formula & symmetry & system & theory & result & expt. \\
\hline
Ge$_4$Se$_3$Te & Pm & under uniaxial strain of -1.6% in the [010] direction & evGW@r2SCAN & calculated energy band gap 0.99 eV & - \\
HfZrSe3Te & Pm & - & rev-vdW-DF2 & electronic density of states near the Fermi level (within about 0.2 eV) 0.148 states/eV per atom & - \\
CuGePSe & R3m & (10$\bar{1}$0) biaxial strain, ε = +1.5% & SevenNet-l3i5 (machine-learned potential) & E(ε) − E(0) 2.769 meV/atom; mean in-plane stress (negative in compression) 1.405 GPa & - \\
Cu3N & Pm-3m & -0.8% biaxial strain in the (110) plane & r2SCAN+D3(BJ)-ATM & mean atomic volume 13.3 Å^3/atom & unstrained Cu3N (Pm-3m): volume 13.87 Å³/atom (diffraction) \\